Calculated properties

- UO3 (P-1): r2SCAN+rVV10 cell volume per atom 13.9 Å³/atom; vs observed: UO3 (Pm-3m): volume = 18.06 Å³/atom (diffraction)
- CsRb2Au3Bi2 (#194): r2SCAN+rVV10 theoretical band gap 0.64 eV
- CeNp3O8 (#65): r²SCAN maximum local moment m_max 2.63 μB, J_s 0.66 T, energy by which FM order is favored over the best competing order 8 meV per magnetic atom
- Cs2MnS2 (Ibam): r2SCAN+rVV10 theoretical E_g (direct) 2.76 eV
- Mn6PtGa (P4/mmm): r²SCAN crystal density 8.49 g/cm^3, cohesive energy E_c 3.79 eV per atom, density of states at the Fermi level 0.60 per eV per atom
- Ba2SiP4 (I-42d): HSE06 theoretical band gap 1.53 eV
- NiBe3 (#123): r²SCAN crystal density 4.25 g/cm^3, cohesive energy E_c 4.28 eV per atom, density of states at the Fermi level 0.26 per eV per atom
- Na2FeAlO4 (#7): PBE formation energy per atom -1.98 eV per atom